Computed values

formula & symmetry & system & theory & remark & result & observed \\
\hline
CdPb2Br6 & P-3 & - & r2SCAN+rVV10 & - & volume per atom 31.2 Å3/atom & - \\
Pt4Y3Si4(411) surface & Immm & - & DFT-r2SCAN & - & workfunction 3.79 eV & - \\
AgPrAsP & P21/m & - & r2SCAN+rVV10 & - & E_form -0.90 eV atom⁻¹ & - \\
NaSn3Se4 & I4/mmm & - & r2SCAN+rVV10 & 48% if the elements aren't told apart & surface area fraction of the dominant form on the equilibrium crystal shape 40 % & - \\
TiScN2 & C2/m & - & DFT-r2SCAN & - & compression modulus 250 GPa & - \\
Ba3CdO & I4/mcm & (111) surface & r2SCAN+rVV10 & - & surface energy σ 0.56 J m-2 & - \\
Si2Te & Cmcm & - & r2SCAN+D4 & - & volume per atom 26.0 Å3/atom & - \\
BiZr2Sc & Cmcm & - & r2SCAN+rVV10 & - & calculated bandgap energy 0.00 eV & - \\
AgYTe2 & P-421m & - & derived from a search for surface states (r2SCAN+rVV10) & - & surface band gap as a percentage of the bulk gap at the semi-local level 100 % & - \\
WCu3O6 & Pa-3 & - & DFT-r2SCAN & - & volume per atom 11.7 Å3/atom & volume 11.75 Å³/atom (diffraction) \\
Co12Sc2P7(10-10) surface & P-6 & - & DFT-r2SCAN & on the CoP side of (10−10), with the saddle 0.44 eV below the gas & energy barrier for dissociating gaseous NH3 on the surface (r²SCAN) 0.00 eV & - \\
bismuth orthoborate & P21/c & - & r2SCAN, quasi-harmonic to first order & - & direction-averaged linear expansion coefficient α_L(300 K) computed with the r2SCAN functional 7.7 ppm/K; average linear thermal expansion coefficient from 300 to 1000 K calculated with r2SCAN 8.6 ppm/K; average Grüneisen parameter at 300 K (r2SCAN) 0.64; r2SCAN thermal pressure coefficient at 300 K 1.35 MPa/K & - \\
CdPr2Si2 & P4/mbm & - & DFT-r2SCAN & - & mass density 6.18 g/cm^3; E_compound − E_competing phases -19 meV per atom; D(E_F) 0.39 per eV per atom & - \\
η-Ta2N3(100) surface & Pnma & - & DFT-r2SCAN & - & surface energy σ 1.77 J m-2 & - \\
YTe2S & Cmcm & - & r2SCAN+D4 & - & G 26 GPa; elastic modulus 65 GPa & - \\
Ta4C2N & R-3m & isolated Pd solute atom & DFT-r2SCAN & - & Pd solution enthalpy 1.62 eV; Pd solution enthalpy at saturation 2.05 eV; relaxation volume of the Pd solute -0.5 Å3 & - \\
Mg2CsP3O10 & Pbcn & - & DD-r2SCANH with spin-orbit coupling & - & smallest vertical gap relative to the band gap E_g, both from DD-r2SCANH 0.00 eV & - \\
monoclinic LiMnO2 & C2/m & - & DFT-r2SCAN & - & G 69 GPa; elastic modulus 172 GPa & - \\
BiSb7Te12 & C2/m & - & HSE06+D3 & - & E_form -0.14 eV atom⁻¹ & - \\
InCd7Na12 & R-3 & - & r2SCAN+rVV10 & - & volume per atom 27.5 Å3/atom & - \\
nickel tungsten oxide & P21/c & - & r2SCAN+U+rVV10 & - & G 95 GPa; elastic modulus 244 GPa & - \\
Nb2B(211) surface & I4/mcm & - & DFT-r2SCAN & - & surface energy σ 2.87 J m-2 & - \\
W2NCl9 & P21/c & interstitial Be & r2SCAN+rVV10, against HSE06's band edges & - & ionisation energy of the defect's deepest level with respect to the closer band edge 0.89 eV & - \\
β-DyAl3 & R-3m & (02-27) surface & DFT-r2SCAN & - & surface energy σ 1.35 J m-2 & - \\
Zr8Hf7CuO32 & I-42m & - & DFT-r2SCAN & - & maximum local magnetic moment 1.04 μB; saturation magnetization 0.00 T; ferromagnetic stabilization energy relative to the lowest competing magnetic order -6 meV per magnetic atom & - \\
Ga2AuZr & P4/mmm & - & DFT-r2SCAN & - & mass density 10.17 g/cm^3; E_compound − E_competing phases -1 meV per atom; cohesive energy E_c 4.24 eV atom⁻¹; D(E_F) 0.33 per eV per atom & - \\
AZTS & I-42m & - & r2SCAN+rVV10 & - & volume per atom 22.6 Å3/atom & - \\
W7VSr24O48 & P-1 & - & r2SCANh & - & calculated bandgap energy 0.83 eV & - \\
W4Gd2O15 & P21/c & - & DFT-r2SCAN & - & compression modulus 48 GPa & - \\
NbMg2N3 & C2/c & - & DFT-r2SCAN & - & E_form -1.22 eV atom⁻¹ & - \\
MnPb31Se32 & Pm-3m & - & r2SCAN+rVV10 & - & E_form -0.67 eV atom⁻¹ & - \\
Co3NiO8 & R-3m & - & r2SCAN+U+rVV10 & - & total magnetic moment per atom 0.00 Bohr magnetons per atom & - \\